{"compound": "ordered W₀.₅Mo₀.₅Se₂", "system": "two-dimensional crystal, uniaxial strain of +2.25% in the sheet plane, transverse to the shortest primitive vector, no Poisson relaxation", "method": "HSEsol", "computed band gap [eV]": 1.86}
{"compound": "rhombohedral iron sesquioxide (Fe₂O₃)", "space_group": "R3̄c, no. 167", "system": "-1% axial strain in the [0001] direction", "method": "MACE-MPA-0 (machine-learned potential)", "volume [Å³/atom]": 10.9, "measured": "unstrained Fe2O3 (R-3c): volume 10.06 Å³/atom (diffraction)"}
{"compound": "orthorhombic Sr₄Co₆O₁₃", "space_group": "Fmm2, no. 42", "method": "PBE+U", "volume [Å³/atom]": 17.2}
{"compound": "monoclinic ordered Ge₀.₇₅Si₀.₂₅O₂", "space_group": "C2/m, no. 12", "method": "PBEsol", "formation energy [eV/atom]": -2.03}
{"compound": "tetragonal Sr₂RuPbO₆", "space_group": "I4/m, no. 87", "method": "r²SCAN", "magnetic moment [μB/atom]": 0.25}
{"compound": "LiAu2", "space_group": "P-3m1", "method": "PBEsol+D3(BJ)", "density of states within about 0.2 eV of the Fermi level [states/eV per atom]": 0.253, "mean Fermi velocity [10⁵ m/s]": 11.95}
{"compound": "In4Te2SeS", "space_group": "P3m1", "method": "LDA", "volume [Å³/atom]": 30.5}
{"compound": "orthorhombic Pb₄SnSeTe₄", "space_group": "Imm2, no. 44", "system": "+2.4% axial strain along [001] at fixed cross-section", "method": "PBE", "electron effective mass [m_e]": 0.15}
{"compound": "cubic TiAgAl₂", "space_group": "Fm3̄m, no. 225", "method": "PET-OMat-S (machine-learned potential)", "bulk modulus [GPa]": 98}
{"compound": "BiSc2InN4", "space_group": "P4/mmm", "system": "+1% biaxial strain in the (001) plane", "method": "PET-OMat-S (machine-learned potential)", "energy relative to the unstrained cell [meV/atom]": 2.516, "mean in-plane stress, positive in tension [GPa]": 2.951}
{"compound": "AsSbSeTe2", "space_group": "Cm", "method": "PBE+D3(BJ)", "mean distance from the As site to its 6 nearest neighbours [Å]": 2.874}
{"compound": "GaS", "system": "sheet", "method": "PBEsol", "mean in-plane Young's modulus of the sheet [N/m]": 77.45}
{"compound": "tetragonal Ba₂ZrTiO₆", "space_group": "P4mm, no. 99", "system": "-2% axial strain in the [100] direction", "method": "rigid-ion Morse (force field)", "remark": "doubtful", "volume [Å³/atom]": 13.6}
{"compound": "HfTiAs₂Br₂", "system": "two-dimensional crystal, biaxial in-plane strain ε = +2%", "method": "LAK", "remark": "doubtful", "electron affinity [eV]": 3.80}
{"compound": "MgGeO2", "space_group": "C2/m", "method": "PBE", "volume [Å³/atom]": 16.9}
{"compound": "monoclinic cupric fluoride", "space_group": "P2₁/c, no. 14", "method": "PBE+D3", "remark": "not the ground state", "largest spin moment on one atom [μB]": 0.730, "measured": "ordered moment 0.75 μB (for Cu, at 1.9 K, by neutron diffraction, on a powder)"}